Calculated properties

| crystal | symmetry | system | lab value | functional | remark | result |
|---|---|---|---|---|---|---|
| CoPt4Ni3 | C2/m | neutral Ni vacancy (next to 2 Co, 4 Ni and 6 Pt), 24-atom cell, from the pure elements | - | PET-OMat-S (machine-learned potential) | - | ΔE_f 1.03 eV |
| NbSn2S6 | P-31m | - | - | DFT-r2SCAN | - | mean density of states in a window of roughly ±0.2 eV centred on E_F 0.225 states/eV per atom |
| ZrTaMo2S8 | P-6m2 | neutral missing S atom (site 3 of 4), 36-atom host supercell, chemical potentials taken from the elemental phases | - | rev-vdW-DF2 | doubtful: the cells may differ in a second way, such as a distortion that only some of them made, so their differences needn't come from the stated change | ΔE_f 3.46 eV |
| LiCu3TiTe4 | P-43m | neutral Li-on-Ti antisite, 36-atom cell, from the pure elements | - | DFT-r2SCAN | doubtful | ΔE_f 2.08 eV |
| (100)-oriented Sc2CuGa2 surface | P4/mbm | 12.9-Å-thick slab | - | HSE12s | - | vacuum work function 3.38 eV |
| (10-10)-oriented NiAs-type cobaltous sulfide surface | - | 11.4-Å-thick slab | - | MS-PBEl | doubtful: it includes the strain energy of another functional's geometry | surface energy σ 0.56 J/m² |
| ZrCuGa | P-6m2 | (11-20) surface, 4.1 Å film | - | HISS | - | calculated VBM–CBM gap 0.00 eV |
| TiNbCN | P-6m2 | neutral missing N atom (next to 5 Ti), 36-atom supercell | - | DFT-r2SCAN | - | mean outward relaxation of the nearest neighbours around the defect 0.076 Å; maximum host-atom displacement 0.090 Å |
| Li2TiTeO6 | R3 | - | - | PBEsol+DMFT | - | max. long-lived d moment (PM state) 0.000 μ_B; largest instantaneous d-shell magnetic moment 1.153 μ_B |
| Sr2RuAlO6 | Fm-3m | Ba substituting for Sr, 1 in 8 | - | PBEsol+DMFT | not the ground state | max. long-lived d moment (PM state) 2.307 μ_B; largest instantaneous d-shell magnetic moment 2.631 μ_B |
| Hf5RuZn4 | P4/mmm | Y dopant on a Hf site (site 3 of 3), doped with 20% yttrium | - | DFT-HSE06 | - | calculated energy separation between the highest filled and lowest empty states 0.000 eV |
| SrPd4Al8 | C2/m | - | - | DFT-r2SCAN | - | a-axis length 10.42 Å; lattice parameter b 8.900 Å; cell length c 5.416 Å |
| 1T-platinum ditelluride | - | Sc dopant on a Pt site, 1 in every 9 substituted | - | DFT-PBEsol | - | ΔE_sub -0.57 eV |
| cubic zinc dioxide | - | Pb dopant on a Zn site, 1 in every 16 substituted | ZnO2 (Pa-3): band gap 4.6 eV (nanostructure, optical absorption) | DFT-r2SCAN | - | calculated largest energy gap near the Fermi level 2.641 eV; calculated energy separation between the highest filled and lowest empty states 2.641 eV |
| NdCu2In | Fm-3m | - | - | DFT-r2SCAN | - | mean density of states in a window of roughly ±0.2 eV centred on E_F 2.060 states/eV per atom; average band velocity magnitude at E_F 1.424 10⁵ m/s; spin polarization P close to the Fermi level 68.79 %; largest local magnetic moment (spin contribution) 2.978 μ_B |
| (110)-oriented TiAu2Cu surface | P4/mmm | 4.2-Å-thick slab | - | PBEsol+DMFT | - | max. long-lived d moment (PM state) 0.880 μ_B; largest instantaneous d-shell magnetic moment 1.793 μ_B; QP mass enhancement 1.934 |